Computed values

DFT-r2SCAN predicts that YSiF (Cmcm, orthorhombic) has a formation energy of -2.33 eV per atom.
Experimentally, AgSbTe2 (P4/mmm) has a volume of 27.91 Å³/atom (293 K, diffraction). r2SCAN+rVV10 predicts that AgSbTe$_{2}$ (R3m, rhombohedral) has a mean atomic volume of 31.4 Å^3/atom.
strained cells' levels (r2SCAN, without spin-orbit coupling) gives MgPo (F-43m, cubic) a conduction-band deformation potential of 2.9 eV.
DFT-r2SCAN predicts that the Ca-Cu-Al compound CaCu$_{2}$Al (R-3m, rhombohedral) has an electrical resistivity of a square nanowire 8 nm wide at 300 K (r2SCAN, with any SOC correction) of 30.3 μΩ cm, an electron transport relaxation time τ$_{tr}$ at 300 K (Drude model, r2SCAN, incl. any SOC correction) of 10.2 fs, a phonon-limited resistivity at 77 K from the Ziman formula (r2SCAN, including any spin-orbit correction) of 3.47 μΩ cm, a plasma frequency ω$_{p}$ (r²SCAN, with any spin-orbit correction) of 4.70 eV, a temperature coefficient of the phonon-limited resistivity at 300 K (r2SCAN, with any spin-orbit correction) of 0.364 % per K and a maximum-to-minimum directional resistivity ratio from r2SCAN with any spin-orbit coupling correction of 1.28.
DFT-HSE06 predicts that HfAs$_{2}$S$_{2}$ (R-3m, rhombohedral) has a calculated E$_{g}$ of 0.10 eV.
DFT-r2SCAN predicts that Ca$_{2}$YC$_{6}$ (calcium yttrium carbide) (C2/m, monoclinic) has a mass density of 2.97 g/cm^3, an atomization energy per atom of 6.21 eV per atom and a DOS at the Fermi level of 0.149 per eV per atom.
DFT-HSE06 predicts that Zn$_{2}$BeTe$_{3}$ (zinc beryllium telluride) (Cmc2$_{1}$, orthorhombic) has a calculated E$_{g}$ of 2.62 eV.
DFT-r2SCAN predicts that the (10-13) surface of Sc4Zr2Tc3Al3 (P-3m1) has an electron work function of 3.63 eV.
DFT-HSE06 gives Rb$_{3}$As$_{4}$OBr$_{2}$Cl$_{4}$F$_{7}$ (P1, triclinic) a calculated E$_{g}$^dir of 5.01 eV, a calculated energy gap including spin-orbit interaction of 4.95 eV, a mass density of 2.75 g/cm^3 and a formation energy ΔE$_{cp}$ relative to the most competing phases of 22 meV per atom.
DFT-r2SCAN gives a (001) slab of InAlF$_{4}$ (indium aluminum fluoride) (Cc, monoclinic) a surface energy γ of 0.14 J/m^2.
DFT-r2SCAN predicts that BSb$_{3}$N (P321, trigonal) has a ratio of the second-largest to the largest principal plasma energy of 1, a solar absorptance of a flat surface of 28 %, a luminous transmittance in daylight (10 nm film) of 12 %, a Q$_{LSP}$ (−ε′/ε″) at 633 nm of 0.65, a R at 633 nm of 76 % and a 633 nm reflectivity contrast between light polarizations of 5 points.
DFT-r2SCAN gives BaPbF$_{6}$ (barium lead fluoride) (R-3, rhombohedral) a mass density of 6.32 g/cm^3, a formation energy ΔE$_{cp}$ relative to the most competing phases of -29 meV per atom and an atomization energy per atom of 4.23 eV per atom.